Calculated properties

We ran PET-OMat-S+D3(BJ) (machine-learned potential) on ordered AlAs0.25Sb0.75 (space group R3m, #160) (+2% biaxial strain parallel to (0001)) and found that its lowest q = 0 optical phonon frequency ν_opt (minus sign if imaginary) is 39.89 cm⁻¹.
When ZnSn4S5 (space group I4/mmm) is calculated with SevenNet-l3i5 (machine-learned potential), the E_form is -0.43 eV per atom.
We ran PBE on Fe2Pd5Cu3B2 (space group F-43m, #216) and found that its mean atomic volume is 12.5 Å³ per atom.
We ran revPBE+D3(BJ) on ordered CuIn0.5Ga0.5O2 (space group P2/m, #10) (-2% strain applied along the [100] axis) (remark: doubtful: the gap is so narrow that the bands may be inverted) and found that its electron effective mass is 0.46 mₑ.
When Ga6AlP2As5 (space group Cm, #8) is calculated with PBEsol, the mean atomic volume is 22.3 Å³ per atom.
When Ta3MoSe8 (space group Immm, #71) (at a pressure of 20 GPa) is calculated with PBEsol, the mean atomic volume is 19.2 Å³ per atom.
When Zr4Fe6AlSb (space group P-3m1, #164) (ferromagnetic configuration) is calculated with PBEsol, the mean atomic volume is 15.0 Å³ per atom.
We ran HSE06 on a freestanding sheet of GeCrTe3 (+3.2% in-plane biaxial strain) and found that its theoretical band gap is 1.26 eV.
When ordered GaP0.4As0.4Sb0.2 (space group Cm, #8) (-1% biaxial strain parallel to (001)) is calculated with PET-OMAD-S+D3(BJ) (machine-learned potential), the elastic strain energy is 1.635 meV/atom and the mean biaxial stress (tension positive) is -1.232 GPa.
When ordered Mg0.5Zn0.5Te (space group P-4m2, #115) is calculated with PET-MAD-S 1.6+D3(BJ) (machine-learned potential), the E_form is -0.80 eV per atom.
When Sc2AlIn3N6 (space group P2/m, #10) is calculated with HSE06, the theoretical lowest direct band-gap energy E_dir is 2.270 eV.
We ran PBEsol on Li2TaNbO6 (space group R3) (-0.8% biaxial strain in the (0001) plane) and found that its hole effective mass (harmonic mean over directions) is 2.066 mₑ, its elastic strain energy is 1.091 meV/atom and its mean biaxial stress (tension positive) is -1.863 GPa.
When CrFeCoSi (space group F-43m, #216) (at a pressure of 10 GPa) is calculated with PBEsol, the magnetization M is 0.62 μB/atom. Measurements on CrFeCoSi (alloy, Fm-3m) at ambient pressure find a saturation moment per atom of 0.705 μB (saturation magnetization).
We ran PBEsol on PbSiGe2 (space group Cm, #8) and found that its mean atomic volume is 26.6 Å³ per atom.
When MoReS4 (space group P-3m1, #164) (at a pressure of 1 GPa) is calculated with LDA, the N(E) within ~0.4 eV of EF is 0.428 states/eV per atom.
We ran PBE on CoPtFe (space group I4mm) and found that its N(E) within ~0.2 eV of EF is 0.900 states/eV per atom, its average band velocity magnitude at EF is 3.329 10⁵ m/s, its spin polarisation near the Fermi level is -58.21 %, its maximum local spin moment is 2.836 Bohr magnetons, its polarization-averaged intraband plasma energy is 5.797 eV and its Drude plasma frequency for light polarized in the basal plane is 6.139 eV.
We ran PBE on Y2LuScO6 (space group P3m1, #156) (P3m1 atomic arrangement with 10% mixed pairs) and found that its mean atomic volume is 12.9 Å³ per atom.
When a freestanding sheet of ordered InSe0.5S0.5 is calculated with PBEsol (remark: doubtful), the VBM depth below vacuum is 6.31 eV.
When Na2PbGeS4 (space group C2/m, #12) is calculated with PET-OMat-S (machine-learned potential), the E_form is -0.59 eV per atom.
We ran PBE+D3(BJ) on hexagonal diamond (C) and found that its mean atomic volume is 5.6 Å³ per atom. Measurements on it find a volume of 5.66 Å³/atom (diffraction).
When MgGeO2 (space group P4mm, #99) is calculated with vdW-DF-cx, the mean atomic volume is 15.0 Å³ per atom.
When LuScPCl (space group R3m) is calculated with PBEsol, the mean atomic volume is 19.7 Å³ per atom.
When AuBr (space group P4_2/ncm, #138) is calculated with PBE+D4, the mean atomic volume is 27.3 Å³ per atom. Measurements on AuBr (P42/ncm) find a volume of 28.02 Å³/atom (diffraction).
When CoNi2Si6 (space group Immm, #71) (-1% biaxial strain parallel to (001)) is calculated with LDA, the mean atomic volume is 12.4 Å³ per atom.
When SrTaNO2 (space group Pmm2) is calculated with PET-MAD-S 1.6 (machine-learned potential), the relative energy E_rel (reference: C2/m structure) is 51.60 meV/atom.
We ran LDA on Ga2SbB3As6 (space group P3m1, #156) and found that its E_form is 0.24 eV per atom.
We ran SCAN on Sc2PtPdBi2 (space group R3m, #160) (remark: doubtful: it includes the strain energy of another functional's geometry) and found that its E_form is -1.13 eV per atom.
When ThCoSn4 (space group Cmcm, #63) is calculated with PBEsol (remark: doubtful: it relaxed to a cell whose proportions differ from the given one's by over 8%), the N(E) within ~0.4 eV of EF is 0.629 states/eV per atom, the G_VRH is 29.07 GPa, the VRH-averaged elastic modulus E is 78.62 GPa, the Poisson's ratio from the Hill-averaged bulk and shear moduli is 0.352, the polycrystalline longitudinal sound velocity is 3.684 km/s and the transverse sound velocity vt of the polycrystalline aggregate is 1.758 km/s.
We ran PBEsol on NaLiZrMoO6 (space group R3, #146) and found that its ρ is 4.467 g/cc, its mean nearest-neighbor separation is 1.968 Å, its lattice constant a is 5.414 Å, its c is 13.76 Å and its mean distance between the zirconium site and the 3 closest atoms is 1.989 Å.
When fluorite CdF2 (-2% biaxial strain parallel to (111)) is calculated with PBE, the lowest q = 0 optical phonon frequency ν_opt (minus sign if imaginary) is 176.8 cm⁻¹, the ⟨ε∞⟩ is 2.812, the isotropically averaged refractive index n(λ → ∞) is 1.677 and the signed birefringence (nε − nω) is -0.009. Measurements on unstrained CdF2 (Fm-3m) find a refractive index of 1.56 (at 589 nm, 298 K). Measurements on unstrained CdF2 (fluorite, Fm-3m) find an electronic permittivity of 2.4 (80 K).
When CaTiO2Te (space group P3m1, #156) is calculated with r²SCAN, the N(E) within ~0.2 eV of EF is 0.184 states/eV per atom.
When B2 CoAl (space group Pm-3m, #221) is calculated with PBE, the N(E) within ~0.2 eV of EF is 0.408 states/eV per atom and the average band velocity magnitude at EF is 3.248 10⁵ m/s.